First-principles data

formula; space group; system; theory; remark; electron affinity χ [eV]; lab value
zinc-blende GaAs; F-43m; (110) surface, 12.2 Å film; DFT (LDA); -; 4.41; electron affinity = 4.07 eV (single crystal, (110) face, photoelectric threshold minus gap)
hexagonal SnGe; P6₃mc; (101̄0) slab, slab thickness 3.7 Å, H-passivated; DFT-PBEsol; -; 3.52; -
orthorhombic W₂Se₃Te; Pmn2₁; sheet, 2-layer; DFT (LDA); doubtful; 3.66; -
orthorhombic hafnium dioxide (HfO₂); Pca2₁; (100) slab, 5.3 Å thick; PW91; -; 3.06; HfO2 (phase not stated): electron affinity = 2.5 eV
wurtzite zinc monoselenide; P6₃mc; (112̄0) slab, 6.0 Å thick; PBE0@PBE; -; 2.92; ZnSe (cubic, F-43m): electron affinity = 4.09 eV
indium monophosphide (InP); -; (110) slab, 10.3 Å thick; DFT (LDA); -; 4.41; electron affinity = 4.4 eV ((110) face, derived from the photoelectric threshold)
rhombohedral Ga₂SbBi; R3m; (112̄0) slab, 4.5 Å thick; DFT-r2SCAN; -; 3.78; -
rhombohedral Sc₃AlN₄; R3̄m; (112̄0) slab, 6.2 Å thick; DFT-PBEsol; -; 2.68; -